1. SrPbZrSnO6 [I-4, No. 82]: DFT (PBEsol) (remark: doubtful) hole mass (harmonic mean over directions) 1.633 m_e
2. cubic perovskite NiAgF3 [Pm-3m, No. 221]: r2SCAN meta-GGA (remark: doubtful) volume 11.9 Å³ per atom
3. TiNbCN [R3m], +3.38% shear strain between [1-100] and [0001]: MACE-MPA-0 (machine-learned potential) energy relative to the unstrained cell 6.331 meV/atom, shear stress 5.835 GPa
4. VSbCl [P3m1], on the lattice of TaSbCl: vdW-DF-cx mean Fermi velocity 1.838 10⁵ m/s, largest spin moment on one atom 0.871 μB
5. β-quartz GeO2, P = 8 GPa: optB88-vdW mean electron effective mass 0.41 electron masses
6. Ho2V4Rh [Cmcm, No. 63]: DFT (PBE) volume 18.1 Å³ per atom
7. VPt3 [Pm-3m]: DFT-LDA bulk modulus 294 GPa
8. GeSi2 [P3m1, No. 156], -3% strain applied along the [0001] axis: PW91 calculated band gap 0.40 eV
9. KScF4 [I-4m2]: DFT-LDA volume 15.0 Å³ per atom [observed: KScF4 (C2/m): volume 16.71 Å³/atom (293 K, diffraction)]
10. BaSnP2O8 [P-3m1, No. 164]: PET-OMat-S (machine-learned potential) volume 15.3 Å³ per atom [observed: BaSnP2O8 (C2/m): volume 14.13 Å³/atom (293 K, diffraction)]
11. ordered Hf0.5Zr0.5Se2, 2D sheet, both in-plane lattice constants changed by +1.6%: HSE06@PBE calculated smallest direct gap 1.491 eV
12. Ta5C2N3 [R-3m, No. 166], P = 8 GPa: DFT-LDA density of states within about 0.2 eV of the Fermi level 0.360 states/eV per atom
13. Ba2TiMnSb4 [I-4m2, No. 119], shear strain of +0.75% between the [110] and [001] directions: DFT (PBE) (remark: doubtful) mean distance to the nearest neighbour 3.052 Å, shortest distance from Sb to its first shell of neighbours 2.757 Å, longest distance from Sb to its first shell of neighbours 3.149 Å
14. PbZnS2 [P-6m2, No. 187], P = 1 GPa: PBE0@PBE calculated smallest direct gap 2.392 eV
15. ordered GeS0.5Te0.5 [Cm, No. 8]: DFT (PBE) calculated smallest direct gap 0.723 eV
16. HfZr2NbO8 [P-4m2, No. 115]: PET-OMat-S (machine-learned potential) (remark: without LO-TO splitting) highest zone-center phonon frequency 673 cm⁻¹